DFT results

formula & space group & case & method & result & observed \\
\hline
NbWS3Se & Cm & - & PBE+D3(BJ) & lattice constant a 12.08 Å; lattice constant b 3.267 Å; lattice constant c 5.662 Å; density 6.798 g/cm³; mean distance to the nearest neighbour 2.437 Å; β of the conventional cell 98.89 ° & - \\
CdHgSSe & P3m1 & Sb_Se, 1 in every 9 substituted & GGA-PBEsol & lattice constant a 4.235 Å; lattice constant c 6.979 Å; mean distance from the doped site to its 4 nearest neighbours 2.729 Å; change in volume per atom 0.929 % & - \\
AlBP2 & C2/m & Ge substituting for P (next to 1 B), 12.5% Ge & GGA-PBEsol & lattice constant a 12.02 Å; lattice constant b 3.326 Å; lattice constant c 6.349 Å; mean distance from the doped site to its nearest neighbour 2.046 Å; change in volume per atom 0.864 % & - \\
NaSi2 & P4_132 & - & r2SCAN meta-GGA & lattice constant a 6.362 Å & - \\
K2TaNbO6 & Pm & Zr substituting for Ta, 1 in 4 & GGA-PBEsol & lattice constant a 4.031 Å; lattice constant b 4.001 Å; lattice constant c 8.021 Å; mean distance from the doped site to its 6 nearest neighbours 2.079 Å; change in volume per atom 1.605 % & - \\
BiSbSe2Te & R3m & As_Te, 14.3% As-doped & PBE+D3(BJ) & lattice constant a 4.141 Å; lattice constant c 28.74 Å; mean distance from the doped site to its 6 nearest neighbours 3.001 Å; change in volume per atom -1.493 % & - \\
alpha-LiAlO2 & R-3m & F substituting for O, under -0.75% of biaxial strain in the (0001) plane ({111} on the underlying cubic axes), 1 in 14 & GGA-PBEsol & lattice constant a 2.782 Å; lattice constant c 14.60 Å; mean distance from the doped site to its 6 nearest neighbours 2.130 Å; change in volume per atom 2.691 % & - \\
In4Ga2PAs5 & P3m1 & S_As (site 2 of 5), 1 in every 15 substituted & GGA-PBEsol & lattice constant a 4.184 Å; lattice constant c 20.56 Å; mean distance from the doped site to its 4 nearest neighbours 2.621 Å; change in volume per atom 0.337 % & - \\
Ga4TeSe3 & P3m1 & Br substituting for Se (site 2 of 3), 1 in 12 & PBE+D3(BJ) & lattice constant a 3.880 Å; lattice constant c 16.10 Å; mean distance from the doped site to its 3 nearest neighbours 2.683 Å; change in volume per atom 0.604 % & - \\
ZnCdTe2 & P-4m2 & - & r2SCAN meta-GGA & lattice constant a 4.462 Å; lattice constant c 6.386 Å & - \\
Pt2TiAl6 & C2/m & Zn substituting for Al (4-fold site), 1 in 24 & GGA-PBE & lattice constant a 5.786 Å; lattice constant b 5.801 Å; lattice constant c 10.39 Å; mean distance from the doped site to its 4 nearest neighbours 2.594 Å; change in volume per atom -0.022 % & - \\
tin(IV) nitride & I4_1/amd & Ce_Sn (6-fold site), 1 in every 12 substituted & r2SCAN meta-GGA & lattice constant a 6.453 Å; lattice constant c 9.108 Å; mean distance from the doped site to its 6 nearest neighbours 2.320 Å; change in volume per atom 2.520 % & - \\
ZrGa3 & I4/mmm & - & GGA-PBEsol & lattice constant a 3.868 Å; lattice constant c 9.036 Å; density 7.378 g/cm³; mean distance to the nearest neighbour 2.735 Å; shortest distance between two atoms 2.735 Å & a = 3.971, c = 8.729 Å (diffraction) \\
CuAgLi2H4O4 & P2 & - & rev-vdW-DF2 & lattice constant a 5.187 Å; lattice constant b 3.035 Å; lattice constant c 8.370 Å & - \\
cubic Laves phase NbCr2 & - & Ta_Nb, 1 in every 8 substituted & GGA-PBE & lattice constant a 6.941 Å; mean distance from the doped site to its 16 nearest neighbours 2.906 Å; change in volume per atom -0.086 % & - \\
fluorite strontium fluoride & - & - & DFT-LDA & lattice constant a 5.670 Å; density 4.576 g/cm³; mean distance to the nearest neighbour 2.455 Å; shortest distance between two atoms 2.455 Å & a = 5.8 Å (fluorite type), density = 4.24 g/cm³ (theoretical full density) \\